Within DFT-r2SCAN, monoclinic Rh2 Se4 Sr1 (space group P2/c) is found to have a volume of 22.6 Å^3/atom.
tetragonal Ag2 Ca1 S2 (space group I41/amd) was studied in DFT-r2SCAN, where its volume equals 21.6 Å^3/atom.
Within r²SCAN+rVV10, orthorhombic Mo1 N2 Sn1 (space group Pca21) is found to have a volume of 13.9 Å^3/atom.
FeNbTe (space group F-43m) was studied in r²SCAN+rVV10, where its volume equals 17.4 Å^3/atom.
orthorhombic Li1 Sm2 Te5 Y1 (space group Fddd) was studied in DFT-r2SCAN, where its volume equals 33.6 Å^3/atom.
La2Dy2Mg2InAl (space group P-4m2) was studied in DFT-r2SCAN, where its volume equals 27.7 Å^3/atom.
tetragonal Cu5 Fe3 (space group I4/mmm) was studied in DFT-r2SCAN, where its volume equals 11.8 Å^3/atom.
Within r²SCAN+rVV10, AgCuPtS2 (space group Pmm2) is found to have a volume of 17.5 Å^3/atom.
Within DFT-r2SCAN, monoclinic Au2 N1 V1 (space group C2/m) is found to have a volume of 13.5 Å^3/atom.
rhombohedral C5 Hf1 W4 (space group R-3m) was studied in DFT-r2SCAN, where its volume equals 10.7 Å^3/atom.
rhombohedral Co1 Ga6 O1 (space group R-3m) was studied in DFT-r2SCAN, where its volume equals 18.1 Å^3/atom.
rhombohedral Ba6 Hf4 Ir1 O36 Ta7 Tl6 (space group R-3m) was studied in DFT-r2SCAN, where its volume equals 14.1 Å^3/atom.
Dy2Mn3Co7 (space group P-3m1) was studied in DFT-r2SCAN, where its volume equals 14.2 Å^3/atom.
monoclinic Gd3 Nb4 O3 (space group C2/m) was studied in DFT-r2SCAN, where its volume equals 17.2 Å^3/atom.
rhombohedral In3 N5 Y2 (space group R3m) was studied in DFT-r2SCAN, where its volume equals 15.4 Å^3/atom.
Mg2ZrAu (space group P4/mmm) was studied in DFT-r2SCAN, where its volume equals 20.1 Å^3/atom.
orthorhombic Bi2 Cu1 In1 O6 (space group Pbam) was studied in r²SCAN+rVV10, where its volume equals 13.8 Å^3/atom.
tetragonal Co1 Mn1 Si2 Y1 (space group P4/nmm) was studied in DFT-r2SCAN, where its volume equals 15.5 Å^3/atom.
In experiments on Ba2TiSi2O8 (P4bm), the volume is 14.57 Å³/atom (diffraction). fresnoite (Ba2TiSi2O8) was studied in DFT-HSE06, where its volume equals 14.7 Å^3/atom.
Within r²SCAN+U+rVV10, triclinic Br7 Cr1 In1 (space group P-1) is found to have a volume of 32.1 Å^3/atom.
Na4Mg4Pb3 (space group Pmmm) was studied in DFT-r2SCAN, where its volume equals 27.7 Å^3/atom.
Within DFT-r2SCAN, monoclinic Mo1 N5 Sc3 (space group C2/m) is found to have a volume of 12.3 Å^3/atom.
Within HSE06+D3, Ba4ZnScRuMoO12 (space group Pmmn) is found to have a volume of 13.0 Å^3/atom.
monoclinic Be1 Li5 Mn2 N3 S1 (space group Pc) was studied in DFT-r2SCAN, where its volume equals 10.9 Å^3/atom.